Simulation summary

Crystal  Symmetry  Case  Functional  Remark  Result  experiment
H2InCl5  P1  -  rev-vdW-DF2  -  formation energy per atom -0.83 eV per atom  -
C4H12Al2B12Cl12  P21/c  at p = 3 GPa  DD-r²SCANH  -  computed bandgap energy 5.68 eV  -
Ti-Ni-Ag compound Ti8Ni3Ag  P4/mmm  -  r²SCAN  -  density of states within about 0.4 eV of the Fermi energy 0.754 states/eV per atom; shear modulus (VRH average) 59.18 GPa; VRH Young's modulus 155.9 GPa; elastic stiffness c11 238.9 GPa; elastic stiffness c12 78.19 GPa; elastic stiffness c13 119.3 GPa  -
Co-Ni-Cu-Sn compound CoNi2Cu3Sn6  P3m1  constrained to the CoAu2Cu3Sn6 lattice  r²SCAN  -  ⟨d_NN⟩ 2.632 Å; ⟨d_NN⟩ (Ni site, 8-fold coordination) 2.661 Å  -
Zr4CuIn3  P4/mmm  -  GGA-PBEsol  -  frequency of the lowest Γ-point optical mode (negative values denote imaginary frequencies) 54.02 cm⁻¹  -
copper niobium sulfide CuNbS3  R-3  -  r²SCAN0  -  computed bandgap energy 1.62 eV  -
Cs2NaRhF6  Fm-3m  -  GGA-PBEsol  -  formation energy per atom -2.36 eV per atom  -
L12 FePt3  Pm-3m  -0.8% biaxial strain parallel to (001)  GGA-PBEsol  not the ground state  mean atomic volume 14.2 Å3/atom  unstrained FePt3 (Pm-3m): volume 14.42 Å³/atom (diffraction)
titanium molybdenum silicide Ti4MoSi3  Cmmm  -  PET-OMAD-S (machine-learned potential)  -  formation energy per atom -0.60 eV per atom  -
vanadium telluride VTe2  P63mc  at p = 0.5 GPa  rev-vdW-DF2+SOC  doubtful  maximum atom-resolved spin moment 0.779 Bohr magnetons  -
Rh-Ag compound Rh5Ag3  Pmm2  -  OFR2  doubtful: it includes the strain energy of another functional's geometry  formation energy per atom 0.28 eV per atom  -
ordered Pd4Te0.5Se0.5  C2  +1% biaxial strain parallel to (001)  HSE03  -  density of states within about 0.2 eV of the Fermi energy 0.505 states/eV per atom  -
Cu2ZnSiTe4  P1  -  PBE0  -  optical absorption threshold at 10 per micron 2.372 eV; reflectivity at 589 nm 30.67 %; RI at 589 nm 3.471; extinction coefficient at 589 nm 0.190; RI at 193 nm 2.359; extinction coefficient at 193 nm 2.154  -
Al5Sb3Se3  Pmm2  ε_[010] = +1.6%, uniaxial  HSE  -  electron effective mass m* 0.23 m0  -
C6H11AuCl2S3  P212121  ε_[001] = +1%, uniaxial  PET-OMat-S+D3(BJ) (machine-learned potential)  -  mean atomic volume 12.1 Å3/atom  unstrained C6H11AuCl2S3 (P212121): volume 12.50 Å³/atom (173 K, diffraction)
aluminum silver fluoride AlAgF6  R-3  ε_[0001] = -1%, uniaxial  HLE17  doubtful: the average over energy may be far from the value at the Fermi level itself, and can even change the other way  density of states within about 0.2 eV of the Fermi energy 1.340 states/eV per atom  -